Simulation summary

Ag2 Cu7 (space group P$\bar{3}$1m, trigonal) | r2SCAN+rVV10 | V/N 12.7 A^3/atom
Cl3 Ge1 (space group R$\bar{3}$, rhombohedral), external pressure of 4 GPa | evGW0@r2SCAN | strong-absorption edge at α = 10 × 10⁴ cm⁻¹ 6.842 eV | extinction coefficient at 589 nm 0.000
N2 Se2 Sr5 (space group C2/m, monoclinic) | DFT-r2SCAN | formation enthalpy -1.38 eV atom⁻¹
perovskite KTaO$_3$, initial space group: Pm-3m | WC | V/N 12.7 A^3/atom [experimental value: volume = 12.69 Å³/atom (298 K, diffraction)]
La5 P1 Sb4 (space group I4/mmm, tetragonal) | GAM | average DOS within approximately ±0.2 eV of the Fermi level 0.123 states/eV per atom
Cu1 La3 N3 (space group P4/mmm, tetragonal) | vdW-DF2 | average DOS within approximately ±0.2 eV of the Fermi level 0.299 states/eV per atom | VRH shear modulus G 52.64 GPa | VRH Young's modulus 134.5 GPa | elastic constant C$_{11}$ 173.5 GPa | elastic constant C$_{12}$ 58.27 GPa | elastic constant C$_{13}$ 58.78 GPa
In1 S1 (space group I4/mmm, tetragonal), external pressure of 1 GPa | DFT-HSE06 | computed band gap 0.68 eV [experimental value: In1 S1 (orthorhombic, Pnnm) at ambient pressure: band gap = 1.9 eV]
Mo1 N4 Ti1 V2 (space group P$\bar{6}$m2, hexagonal) | DFT-r2SCAN | average DOS within approximately ±0.2 eV of the Fermi level 0.564 states/eV per atom | VRH shear modulus G 210.0 GPa | VRH Young's modulus 519.6 GPa | elastic constant C$_{11}$ 560.2 GPa | elastic constant C$_{12}$ 194.7 GPa | elastic constant C$_{13}$ 181.2 GPa
C$_4$H$_6$O$_2$ (space group Fdd2, orthorhombic), external pressure of 4 GPa | HSE06+BSE | lowest direct exciton binding energy 2.127 eV | n$_{BSE}$(589 nm) 1.700
AlHf2NbO8 (space group I-4m2), -2.4% biaxial strain in the (001) plane | HLE17 | median energy of optical excitations 8.351 eV
ZrMo2Se8 (space group P-3m1) | HSE06+D3(BJ) | computed minimum direct band gap 0.700 eV
Ni2AuAl5 (space group P2) | DFT (LDA) | average DOS within approximately ±0.2 eV of the Fermi level 0.316 states/eV per atom
Cs2 H6 Si1 (space group Fm$\bar{3}$m, cubic), ε_[001] = +1%, uniaxial | GAM | electron effective mass m* 0.45 m₀
rutile MgF2 (space group P42/mnm), -2% biaxial strain in the (001) plane | DFT-PBEsol | strain-induced change in total energy 6.054 meV/atom | mean in-plane stress (negative in compression) -4.003 GPa
C1 Se2 (space group P4$_2$/mnm, tetragonal), strained +2.25% in shear between [110] and [001] | r2SCAN+D3(BJ) | electron effective mass m* 1.13 m₀
NaBiCl6 (space group R-3m) | HSEsol | computed band gap 1.68 eV